Computed values

Calculations on Hf3Nb3B4 (space group Amm2) with PET-OMat-S (machine-learned potential) yield a bulk modulus of 194 GPa.
Experimentally, undoped GdSF (P4/nmm) has a band gap of 2.53 eV (optical absorption edge). Calculations on Bi substituting for S in GdSF (space group P4/nmm) (1 in 8) with r²SCAN yield a theoretical maximum bandgap in the neighbourhood of the Fermi energy of 0.408 eV and a theoretical electronic gap between occupied and empty levels of 0.204 eV.
Calculations on NiAu (space group P4/nmm) with PBEsol yield a net magnetization of 0.2 μB/atom.
Calculations on rhombohedral Ba2PrSbO6 (space group R-3) with HISS yield a maximum local spin moment of 1.886 μB.
With HSE06, we obtain for phosphorus substituting for nitrogen (next to 1 Hf and 5 Ti) in orthorhombic hafnium zirconium titanium nitride (HfZr2Ti5N4) (space group Pmm2) (1 in 12) a N(E) within ~0.4 eV of EF of 0.349 states/eV per atom.
With PBEsol, we obtain for the (010) surface of LaPd8In2 (space group P-1) (6.2 Å film) a surface energy γ of 1.5 J m-2.
With PBEsol, we obtain for vanadium substituting for platinum (site 2 of 2) in tetragonal intermetallic FePt3 (space group P4/mmm) (1 in 24) (remark: doubtful) a N(E) within ~0.4 eV of EF of 0.881 states/eV per atom, a spin polarization P close to the Fermi level of 1.92 %, a total spin moment per cell of 1.329 μB and a maximum local spin moment of 3.263 μB.
Calculations on strontium substituting for indium (site 1 of 3) in hexagonal intermetallic Pt3In2 (space group P63/mmc) (1 in 16) with r2SCAN+SOC yield a N(E) within ~0.4 eV of EF of 0.276 states/eV per atom.
Calculations on monoclinic RuSbAs(010) (space group P21/c) (6.4 Å film) with HSE06 (remark: doubtful: it includes the strain energy of another functional's geometry) yield a surface energy γ of 1.3 J m-2.
Calculations on a neutral Zr vacancy in ZrCo5 (space group F-43m) (24-atom cell) with GAM yield a N(E) within ~0.4 eV of EF of 1.442 states/eV per atom, a spin polarization P close to the Fermi level of -73.47 %, a total spin moment per cell of 31.69 μB and a maximum local spin moment of 1.932 μB.
Experimentally, TiO2 (P42/mnm) has a bulk modulus of 203 GPa (rutile, isothermal, pressure derivative assumed 4, static compression). With PBEsol, we obtain for rutile TiO2 (space group P42/mnm) a bulk modulus of 228 GPa.
With r²SCAN, we obtain for tellurium substituting for astatine in tetragonal Fr2LiYAt6 (space group I4/mmm) (1 in 18) (remark: doubtful: the k-mesh, or the interpolation on it, may be too coarse) a unit-cell edge length a of 8.747 Å and a c lattice constant of 12.41 Å.
Calculations on a neutral calcium-site vacancy in portlandite CaH2O2 (45-atom cell) with SCAN yield a theoretical maximum bandgap in the neighbourhood of the Fermi energy of 4.675 eV and a theoretical electronic gap between occupied and empty levels of 0.029 eV.
Calculations on the (11-20) surface of Mg2Zn3Se4Te (space group R3m) (4.1 Å film) with WC yield an EA of 3.0 eV.
With optPBE-vdW, we obtain for a neutral arsenic antisite on the sulfur site (site 2 of 2) in rhombohedral Y8As3PS4 (space group R-3m) (32-atom cell) a N(E) within ~0.4 eV of EF of 0.311 states/eV per atom.
With HSE12s, we obtain for the (001) surface of Ru6Al5P (space group Immm) (6.3 Å film) an E_vac − EF of 4.7 eV.
Calculations on tetragonal intermetallic Y5Ag2In (space group I4/mcm) with PBEsol yield a N(E) within ~0.4 eV of EF of 1.232 states/eV per atom.
With r²SCAN, we obtain for monoclinic scandium gallium aluminum nitride (ScGaAl2N4) (space group Pm) a directionally averaged hole effective mass (harmonic mean) of 2.914 m0.
Calculations on UFe2B6 (space group Immm) with HSE06 yield a N(E) within ~0.4 eV of EF of 0.246 states/eV per atom, a spin polarization P close to the Fermi level of -15.65 % and a maximum local spin moment of 1.556 μB.
Calculations on an atomically thin sheet of monoclinic ordered MoS0.6Se1.4 (space group Cm) (1 layer) with r2SCAN+D3(BJ) yield a cleavage energy of 0.4 J m-2.
In the lab, CdGeP2 (I-42d) shows a band gap of 1.8 eV (chalcopyrite, 298 K). With DD-RSH-CAM, we obtain for cadmium germanium phosphide chalcopyrite a theoretical maximum bandgap in the neighbourhood of the Fermi energy of 1.535 eV and a theoretical electronic gap between occupied and empty levels of 1.535 eV.
Experiment gives undoped Li2O (Fm-3m) an optical gap of 6.6 eV (optical absorption). Calculations on nitrogen substituting for oxygen in tetragonal lithium oxide (space group P42/mnm) (1 in 8) with PBE0 yield a theoretical maximum bandgap in the neighbourhood of the Fermi energy of 3.040 eV, a theoretical electronic gap between occupied and empty levels of 3.040 eV, a total spin moment per cell of 1 μB and a maximum local spin moment of 0.580 μB.
Calculations on Cl substituting for Se (next to 1 Pb and 5 Sn) in PbSnSe2 (space group P4/nmm) (12.5% Cl) with PBEsol yield a theoretical electronic gap between occupied and empty levels of 0.000 eV.
Calculations on a neutral F vacancy in Na2IrF6 (space group P-31m) (27-atom cell, from the pure elements) with SevenNet-0 (machine-learned potential) yield a defect formation energy of 3.0 eV.
With r2SCAN+rVV10, we obtain for a (110) slab of orthorhombic molybdenum cobalt germanide (MoCoGe4) (space group Pmc21) (9.5 Å film) a N(E) within ~0.2 eV of EF of 0.472 states/eV per atom.
With optB88-vdW, we obtain for a neutral Se vacancy (site 1 of 5) in Ta2Mo2S3Se5 (space group P3m1) (48-atom cell, from the pure elements) (remark: doubtful: it includes the strain energy of another functional's geometry) a defect formation energy of 3.0 eV.
With PBEsol, we obtain for yttrium substituting for molybdenum in A15 Mo3Ge (space group Pm-3n) (1 in 24) a N(E) within ~0.4 eV of EF of 0.497 states/eV per atom.
Calculations on hexagonal intermetallic LaCoZn(10-10) (space group P-62m) (12.1 Å film) with PBEsol yield a surface energy γ of 1.2 J m-2.
Calculations on monoclinic ordered Cs0.4Li0.6Br(010) (space group C2/m) (4.3 Å film) with HSE06 yield a VBM depth below vacuum of 7.3 eV.
When VN (NaCl type, Fm-3m) is measured, the band gap is 0 eV (a metal, no gap). Calculations on VN (space group I41md) with PBEsol+DMFT yield a theoretical VBM–CBM gap of 0.2 eV.
With r2SCAN+rVV10, we obtain for an atomically thin sheet of monoclinic Hf2TiS5Se (space group Cm) (1 layer) a VBM depth below vacuum of 6.3 eV.
With HSE06, we obtain for monoclinic Ag2Sb2Se5S (space group Cm) (remark: doubtful: it includes the strain energy of another functional's geometry) an AgSbSe3–AgSbS3 mixing energy (C2/m endmembers as reference) of -1.373 meV atom⁻¹.